{"formula": "In7AlAs8", "sg": "P-42m", "xc": "r2SCAN+rVV10", "energy of formation [eV/atom]": -0.39}
{"formula": "FeCoSi2", "sg": "No. 225", "xc": "r2SCAN meta-GGA", "bulk modulus [GPa]": 247}
{"formula": "Nb31VGe15B", "sg": "P1", "xc": "r2SCAN meta-GGA", "shear modulus [GPa]": 102, "Young's modulus [GPa]": 259}
{"formula": "Y12Co35AgB24", "sg": "No. 65", "xc": "r2SCAN meta-GGA", "remark": "the magnetic order is undecided", "largest atomic moment [μB]": 0.74, "magnetisation [T]": 0.01, "size of the spin polarisation at Fermi level [%]": 1}
{"formula": "Tl2OsO5", "sg": "No. 14", "xc": "r2SCAN meta-GGA", "shear modulus [GPa]": 7, "Young's modulus [GPa]": 17}
{"formula": "Li4Ca2Si2S3", "sg": "No. 166", "xc": "r2SCAN meta-GGA", "density [g/cm³]": 2.08, "energy above competing phases [meV/atom]": 43, "cohesive energy [eV/atom]": 3.96}
{"formula": "Hf2GaGe", "sg": "Pmma", "xc": "r2SCAN meta-GGA", "density [g/cm³]": 11.36, "energy above competing phases [meV/atom]": 39, "cohesive energy [eV/atom]": 5.52, "states at Fermi level [per eV per atom]": 0.41}
{"formula": "KGaSe2", "sg": "No. 140", "case": "pH: 7", "xc": "a Pourbaix diagram (r2SCAN, with tabulated energies of ions and oxides)", "driving force to decompose in water at pH 7 and 1.23 V [eV per atom]": 2.85, "share of its atoms other than O and H that dissolve or leave as gas at pH 7 and 1.23 V [%]": 75, "volume of the solids with oxygen that it turns into at pH 7 and 1.23 V, over its own": 0.2}
{"formula": "GaAlO2", "sg": "No. 166", "xc": "r2SCAN meta-GGA", "volume [Å³/atom]": 10.3}
{"formula": "TiGeTe4", "sg": "No. 36", "xc": "r2SCAN+D4", "volume [Å³/atom]": 28.6}
{"formula": "Pt2Sn", "sg": "No. 123", "xc": "r2SCAN+rVV10", "density [g/cm³]": 16.78, "energy above competing phases [meV/atom]": 242, "cohesive energy [eV/atom]": 5.47, "states at Fermi level [per eV per atom]": 0.63}
{"formula": "Ti6CN5 (10-1) surface", "sg": "No. 12", "xc": "r2SCAN meta-GGA", "work function [eV]": 2.94}
{"formula": "ZnMnF6", "sg": "No. 148", "xc": "r2SCAN+rVV10", "bulk modulus [GPa]": 46}
{"formula": "NbPtAl", "sg": "No. 216", "case": "temperature: 300, bands: hse06, doping: 20", "xc": "Boltzmann transport at a constant relaxation time (r2SCAN's bands fitted to HSE06's, with spin-orbit coupling)", "Seebeck coefficient with 10²⁰ holes per cm³ at 300 K from the bands alone [μV/K]": 95, "conductivity mass with 10²⁰ holes per cm³ at 300 K [mₑ]": 0.31, "complexity factor with 10²⁰ holes per cm³ at 300 K": 3.6, "peak power factor with holes at 300 K for 10 fs [μW/(cm K²)]": 7.0, "peak power factor with holes at 300 K for 10 fs along the best axis [μW/(cm K²)]": 7.0, "ratio of the best axis's peak power factor with holes at 300 K to the worst axis's at that doping": 1.0}
{"formula": "MnSi2", "sg": "Cmce", "xc": "r2SCAN meta-GGA", "largest atomic moment [μB]": 1.60, "magnetisation [T]": 0.01, "size of the spin polarisation at Fermi level [%]": 4, "lead of parallel spins over the best other order [meV per magnetic atom]": -63}
{"formula": "AgCdAlTe3", "sg": "No. 8", "xc": "r2SCAN+rVV10", "density [g/cm³]": 5.50, "energy above competing phases [meV/atom]": 20, "cohesive energy [eV/atom]": 3.04}